Simulation summary

We ran r²SCAN on HfZr2Se6 in P-3m1 and found that its shear modulus is 18 GPa and its Young's modulus is 44 GPa. We ran r²SCAN+rVV10 on SrPt4Bi12 in Im-3 and found that its shear modulus is 18 GPa and its Young's modulus is 51 GPa. We ran r²SCAN on Pt2GeBi3 in P21 and found that its shear modulus is 20 GPa and its Young's modulus is 57 GPa. We ran r²SCAN on V8Cr in I4/mmm and found that its shear modulus is 41 GPa and its Young's modulus is 112 GPa. When W11Cr5 in Pm is calculated with GGA-PBEsol, the shear modulus is 142 GPa and the Young's modulus is 368 GPa. We ran r²SCAN+rVV10 on ordered PbTe0.8Se0.2 in I4/mmm and found that its shear modulus is 28 GPa and its Young's modulus is 69 GPa. When HfTi2N in C2/m is calculated with r²SCAN, the shear modulus is 93 GPa and the Young's modulus is 233 GPa. We ran r²SCAN+U on Ca2CrO4 in Pna21 and found that its shear modulus is 48 GPa and its Young's modulus is 124 GPa. When CrSi23O48 in C2 is calculated with r²SCAN, the shear modulus is 41 GPa and the Young's modulus is 91 GPa. We ran r²SCAN+rVV10 on Na2ZnSnO4 in Pc and found that its shear modulus is 22 GPa and its Young's modulus is 59 GPa. When TiAuGa2 in P4/mmm is calculated with r²SCAN, the shear modulus is 51 GPa and the Young's modulus is 136 GPa. When Sc4HfN4 in R-3m is calculated with DFT-LDA, the shear modulus is 103 GPa and the Young's modulus is 259 GPa. Measurements on HfO2 (P21/c) find a shear modulus of 109.2 GPa (powder, sonic resonance at room temperature). Measurements on HfO2 (monoclinic, P21/c) find a Young's modulus of 240 GPa (298 K). When HfO2 in P42/nmc is calculated with r²SCAN, the shear modulus is 64 GPa and the Young's modulus is 173 GPa. When Mn24ZrSi7O32F16 in Cm is calculated with r²SCAN+U, the shear modulus is 39 GPa and the Young's modulus is 104 GPa. When BaV3O6 in Immm is calculated with r²SCAN, the shear modulus is 95 GPa and the Young's modulus is 240 GPa. When SrPd3Zn2 in P6/mmm is calculated with r²SCAN, the shear modulus is 49 GPa and the Young's modulus is 126 GPa.